HSE12s run on L21 MnCo₂Sn finished: magnetic moment per atom = 2.05 μB/atom [measured: saturation moment per atom 1.225 μB (polycrystal, 4.2 K, magnetisation at 70 kOe)]
MACE-MPA-0 (machine-learned potential) run on InGa₃P₃Sb (R3m) finished: mean atomic volume = 24.1 Å^3/atom
LDA run on CaLaAgCu (F-43m) finished: electronic DOS in a window of about ±0.2 eV centered on the Fermi energy = 0.703 states/eV per atom, mean carrier speed at the Fermi energy = 4.328 10⁵ m/s, modulus of rigidity (Hill average) = 23.54 GPa, Young's modulus (Voigt–Reuss–Hill average) = 62.50 GPa, stiffness matrix element C11 = 86.21 GPa, stiffness matrix element C12 = 47.47 GPa
PBEsol run on V₂CO (R3m) finished: E_f = -1.23 eV atom⁻¹